## Y7In3O2 (I4/mmm), (001) surface
r²SCAN+rVV10 results
surface formation energy: 0.86 J/m²

## PbNi4O8 (P-1, no. 2), (001)-oriented surface
r²SCAN results
remark: may be polar
surface formation energy: 0.36 J/m²

## MgB7 (Imma, no. 74), Al_i
r²SCAN, against HSE06's band edges results
deepest defect level measured from the nearest band edge: 0.78 eV

## Ca7CoPt24O48 (Cmmm)
r²SCAN results
enthalpy of formation: -1.18 eV/atom

## Hf3Ge2 (P4/mbm), interstitial Zn
r²SCAN results
E_bind (single Zn interstitial): -1.57 eV
insertion voltage for a single Zn atom: -0.78 V
ΔV on adding one Zn atom: 13.9 Å³
difference in total cell magnetic moment (with minus without one interstitial Zn atom): 0.00 μ_B

## Heusler Co2MnGe, (110)-oriented surface, slab: large
r²SCAN results
E_ads(O) from r2SCAN: -0.84 eV

## MnCo5Al6 (Cmmm, no. 65)
r²SCAN, from the Fermi surface results
⟨ωp⟩: 3.04 eV

## Rb2PaF7 (C2/c, no. 15)
HSE results
computed minimum direct band gap: 6.39 eV

## NH4BAsO4F (Cc, no. 9)
G₀W₀@r²SCAN results
quasi-particle gap from single-shot GW: 8.51 eV

## Nb2Pd3Se8 (Pbam, no. 55), v_Pd^0
r²SCAN+rVV10 results
total magnetic moment difference (cell with one vacancy minus perfect cell): 0.00 μ_B

## hexagonal BN
r²SCAN+D4 results
elastic shear modulus: 99 GPa
Young's modulus: 242 GPa
measured: Young's modulus = 33.73 GPa (α, ceramic, 298 K, hot-pressed, perpendicular to pressing direction); BN (zincblende, F-43m): shear modulus = 410 GPa (ceramic, resonance ultrasound spectroscopy with micromechanics correction)

## TaNbN (P4/nmm)
r²SCAN results
incompressibility: 269 GPa

## MnRu4Ga3 (Im-3m)
r²SCAN results
elastic shear modulus: 108 GPa
Young's modulus: 279 GPa

## Zn17RhW18N36 (C2/m)
r²SCANh results
calculated density: 11.84 g/cm³
energy above the convex hull of competing phases: 76 meV per atom

## Cs15NaTa8I48 (Cm, no. 8)
r²SCAN+rVV10 results
atomic volume: 41.9 Å^3/atom

## K2NiP2 (Cmcm)
r²SCAN results
atomic volume: 24.4 Å^3/atom
measured: volume = 24.76 Å³/atom (diffraction)